Simulation summary

Q: What does PET-OMAD-S (machine-learned potential) give for TiZrHfGeO8 (I-4, No. 82) (+2% equibiaxial strain in (001))?
A: The mean atomic volume is 10.7 Å³ per atom.

Q: What does DFT (PBEsol) give for TiZrSr2O6 (P4/mmm, No. 123)?
A: The mean atomic volume is 13.0 Å³ per atom.

Task: estimate the MACE-MPA-0 (machine-learned potential) result for Ni5PtFeMn (Amm2, No. 38).
Answer: mean atomic volume 12.0 Å³ per atom

Q: What does DFT (PBE) give for Nb4BPTe2 (P-3m1, No. 164) (-1.5% equibiaxial strain in (0001))?
A: The mean atomic volume is 17.9 Å³ per atom.

Q: What does DFT (r2SCAN) give for Mo2TaHf (P4/mmm, No. 123)?
A: The mean atomic volume is 17.4 Å³ per atom.

Task: estimate the PET-OMat-S (machine-learned potential) result for Co3Ni4Ge4 (P3m1) (-1% biaxial strain in the (11-20) plane).
Answer: mean atomic volume 12.2 Å³ per atom

Task: estimate the DFT (PBEsol) result for WMoN2 (P-6m2, No. 187) (+1.6% equibiaxial strain in (10-10)).
Answer: mean atomic volume 10.2 Å³ per atom

Task: estimate the PBE+D3(BJ) result for AuInBr4 (R-3m).
Answer: mean atomic volume 27.9 Å³ per atom

As measured, RbNbO3 (Amm2) has a volume of 13.63 Å³/atom (300 K, diffraction).
Task: estimate the DFT (PBEsol) result for perovskite-type RbNbO3 (Amm2).
Answer: mean atomic volume 13.4 Å³ per atom

Task: estimate the DFT (PBEsol) result for HfCuF6 (P-1, No. 2).
Answer: mean atomic volume 15.7 Å³ per atom

As measured, unstrained Nb2SrBa3O9 (P63/mmc) has a volume of 16.33 Å³/atom (diffraction).
Q: What does PET-OMat-S (machine-learned potential) give for Nb2SrBa3O9 (P63/mmc, No. 194) (under uniaxial strain of +0.75% in the [1-100] direction)?
A: The mean atomic volume is 17.3 Å³ per atom.

Q: What does PBE+U give for Ba2Cu2VO5 (Cmmm)?
A: The mean atomic volume is 15.8 Å³ per atom.

As measured, GaS (P63/mmc) has a volume of 21.57 Å³/atom (diffraction).
Q: What does DFT (LDA) give for gallium monosulfide (I4/mcm, No. 140)?
A: The mean atomic volume is 19.2 Å³ per atom.

Q: What does r2SCAN+D3(BJ) give for GaB2N3 (R32, No. 155)?
A: The mean atomic volume is 10.8 Å³ per atom.

Q: What does DFT (PBEsol) give for MnCdSeTe (R3m, No. 160) (AFM, alternating (10-11) planes)?
A: The mean atomic volume is 28.5 Å³ per atom.

Task: estimate the PBE+U result for WMnBi3O9 (P21, No. 4).
Answer: mean atomic volume 14.0 Å³ per atom

Q: What does DFT (PBEsol) give for AlFeBi2O6 (R3, No. 146) (under uniaxial strain of -0.5% in the [0001] direction) (remark: not the ground state)?
A: The mean atomic volume is 11.7 Å³ per atom.

Task: estimate the GFN1-xTB (tight binding) result for Al5As4Sb (R3m) (+0.8% uniaxial strain along [0001]).
Answer: mean atomic volume 22.5 Å³ per atom

Task: estimate the GFN1-xTB (tight binding) result for ReW3S5Se3 (P3m1, No. 156) (remark: doubtful: it relaxed to a cell whose proportions differ from the given one's by over 8%).
Answer: mean atomic volume 17.8 Å³ per atom

Q: What does DFT (r2SCAN) give for GaBNP (P3m1) (at 15 GPa)?
A: The mean atomic volume is 11.0 Å³ per atom.

Q: What does PET-OMat-S (machine-learned potential) give for Mg2Pt (P6222)?
A: The mean atomic volume is 19.1 Å³ per atom.

Measurements on B2O3 (P3121) find a volume of 9.05 Å³/atom (diffraction).
Q: What does DFT (PBEsol) give for α-diboron trioxide (P3121, No. 152)?
A: The mean atomic volume is 9.1 Å³ per atom.

Q: What does MACE-MPA-0+D3(BJ) (machine-learned potential) give for In2Sc3N5 (I4/mmm, No. 139) (+2% equibiaxial strain in (001))?
A: The mean atomic volume is 12.1 Å³ per atom.

Experimentally, unstrained CuInSe2 (I-42d) has a volume of 24.24 Å³/atom (diffraction).
Task: estimate the DFT (r2SCAN) result for chalcopyrite copper indium selenide (I-42d, No. 122) (under uniaxial strain of -3% in the [001] direction).
Answer: mean atomic volume 24.4 Å³ per atom